Task: estimate the DFT-PBE result for TiVO$_4$ in Imm2, No. 44.
Answer: formation energy -2.68 eV per atom

Task: estimate the rigid-ion Morse (force field) result for Sr$_3$ZnO$_4$ in Pm$\bar{3}$m, No. 221.
Answer: shear modulus (Hill average) 46.04 GPa, Young's modulus (Hill average) 116.3 GPa, elastic constant C11 177.1 GPa, elastic constant C12 34.03 GPa, elastic constant C44 34.02 GPa and Poisson's ratio (Hill average) 0.263

Q: What does HSE06@PBE give for SnGeSe2 in Pmn21 (+3.6% biaxial strain in the (010) plane, other dimensions held)?
A: The calculated smallest direct gap is 1.377 eV.

Measurements on CaI2 (hexagonal, P-3m1) find a density of 3.96 g/cm³.
Q: What does DFT-PBEsol give for calcium iodide in Pnnm, No. 58?
A: The density is 4.092 g/cm³, the mean distance to the nearest neighbour is 3.088 Å, the lattice constant a is 7.007 Å, the lattice constant b is 7.482 Å, the lattice constant c is 4.550 Å and the mean distance from the I site to its 3 nearest neighbours is 3.100 Å.

Experimentally, LaTaO4 (Cmc21) has a volume of 13.63 Å³/atom (diffraction).
Task: estimate the SevenNet-0 (machine-learned potential) result for lanthanum tantalate in P$\bar{4}$m2, No. 115.
Answer: volume 12.5 Å³ per atom

Q: What does PBE+D3(BJ) give for cubic lanthanum aluminum oxide in Pm$\bar{3}$m, No. 221 (-0.5% (001) biaxial strain) (remark: doubtful)?
A: The hole mass (harmonic mean over directions) is 0.908 m_e.

Task: estimate the revTPSS result for YGa$_2$AlN$_4$ in Pm, No. 6 (uniaxially strained by +0.8% along [100]).
Answer: calculated band gap 1.31 eV

Q: What does DFT-PBEsol give for MnCoNi$_2$ in Pmmm, No. 47 (uniaxially strained by -0.5% along [100])?
A: The volume is 10.6 Å³ per atom.

Task: estimate the DFT-PBE result for Zr$_2$N$_2$S in P6$_3$/mmc, No. 194.
Answer: calculated smallest direct gap 1.642 eV

Task: estimate the DFT-r2SCAN result for Al$_3$AsSb$_2$ in I$\bar{4}$m2, No. 119.
Answer: volume 27.2 Å³ per atom

Task: estimate the PET-OMAD-S+D3(BJ) (machine-learned potential) result for InGa3TeSe3 in P3m1 (+1.5% biaxial strain in the (0001) plane).
Answer: energy relative to the unstrained cell 3.392 meV/atom and mean in-plane stress, positive in tension 1.406 GPa

Task: estimate the PET-OMat-S (machine-learned potential) result for HfTaNbN3 in P21/m (-2.4% uniaxial strain along [100]).
Answer: volume 11.1 Å³ per atom

Q: What does DFT-PBEsol give for Co$_2$Ni$_2$PbGe in P3m1, No. 156 (under 10 GPa)?
A: The volume is 12.2 Å³ per atom.

Task: estimate the LAK result for a sheet of MoSe2.
Answer: ionization energy 5.56 eV

Q: What does PBE+D3(BJ) give for WVS4 in P-6m2 (-3% biaxial strain in the (10-10) plane)?
A: The magnetic moment is 0.10 μB per atom.

Task: estimate the revTPSS result for Pb$_2$ZrRuO$_6$ in Fm$\bar{3}$m, No. 225 (under 8 GPa).
Answer: density of states within about 0.2 eV of the Fermi level 0.268 states/eV per atom, spin polarisation near the Fermi level -96.71 % and largest spin moment on one atom 1.403 μB